Simulation summary

Q: What does DFT-PBE give for CoPt3Al6 in P3m1?
A: The formation energy per atom is -0.84 eV per atom.

Task: estimate the DFT-PBEsol result for orthorhombic BiNbO$_{4}$ in Cmmm, no. 65 (remark: without LO-TO splitting).
Answer: highest Γ-point phonon frequency 733 cm⁻¹
In the lab, BiNbO4 (Pnna) shows a highest zone-centre phonon of 894 cm⁻¹ (powder, Raman scattering at room temperature).

Q: What does GFN1-xTB (tight binding) give for trigonal Sn$_{5}$Ge$_{3}$Si$_{4}$ in P3m1, no. 156?
A: The volume per atom is 27.1 Å³/atom.

Q: What does DFT (LDA) give for SnSiO4 in Cmmm (+6.75% shear strain between [001] and [010])?
A: The conduction-band effective mass is 0.29 mₑ.

Task: estimate the PET-MAD-S 1.6 (machine-learned potential) result for tetragonal ordered Sn$_{0.25}$Si$_{0.25}$Ge$_{0.5}$ in P$\bar{4}$m2, no. 115 (+2% isotropic strain within the (001) plane).
Answer: E$_{strained}$ − E$_{unstrained}$ 6.207 meV per atom and average of the two in-plane principal stresses (tension taken as positive) 1.925 GPa

Q: What does DFT-PBEsol give for monoclinic ScTaO$_{4}$ in P2$_{1}$/c, no. 14?
A: The directionally averaged hole effective mass (harmonic mean) is 2.662 mₑ.

Task: estimate the DFT-PBEsol result for trigonal ordered Ga$_{0.5}$Al$_{0.5}$N in P3m1, no. 156 (-0.5% [1$\bar{1}$00] uniaxial strain).
Answer: volume per atom 10.9 Å³/atom

Q: What does PBE0@PBE give for monoclinic ordered NaO$_{3}$Br$_{0.5}$Cl$_{0.5}$ in Cm, no. 8 (remark: doubtful: differences from other cells or methods may come from unequal k-meshes, smearings or other settings)?
A: The calculated E$_{g}$^dir is 5.991 eV.

Q: What does DFT-PBEsol give for a sheet of AsSbS$_{3}$?
A: The calculated E$_{g}$^dir is 1.104 eV.

Task: estimate the DFT-PBE result for monoclinic Na$_{6}$ZnCd$_{2}$ in C2/m, no. 12.
Answer: min. optical phonon freq. at Γ (imag. as negative) 24.46 cm⁻¹

Q: What does GW (G0W0@PBE) give for tetragonal PbTiO$_{3}$ in P4mm, no. 99?
A: The calculated E$_{g}$^dir is 3.999 eV.

Q: What does DFT-PBEsol give for tetragonal ordered Ba$_{0.5}$Sr$_{0.5}$TaO$_{3}$ in P4/mmm, no. 123 (-0.8% [100] uniaxial strain)?
A: The volume per atom is 13.3 Å³/atom.

Task: estimate the HSEsol result for a sheet of WSSe.
Answer: calculated E$_{g}$^dir 2.393 eV

Task: estimate the DFT-PBEsol result for monoclinic Ti$_{4}$CrMoN$_{6}$ in C2/m, no. 12 (+1.2% [100] uniaxial strain).
Answer: largest Mo–ligand distance in the first coordination shell 2.183 Å and average transverse strain -0.342 %

Q: What does DFT-PBE give for tetragonal HgZn$_{2}$Sn$_{3}$P$_{6}$ in P$\bar{4}$m2, no. 115 (-1.5% isotropic strain within the (001) plane)?
A: The a-axis lattice constant is 4.024 Å, the c is 17.66 Å, the density is 5.069 g/cm³, the mean nearest-neighbour (NN) spacing is 2.467 Å, the smallest first-neighbour distance of tin is 2.538 Å and the largest Sn–ligand distance in the first coordination shell is 2.547 Å.

Q: What does PET-OMAD-S+D3(BJ) (machine-learned potential) give for hexagonal AlB$_{5}$P$_{6}$ in P$\bar{6}$m2, no. 187?
A: The elastic stiffness coefficient c$_{44}$ is 11.82 GPa and the Poisson's ratio (Voigt–Reuss–Hill average) is 0.255.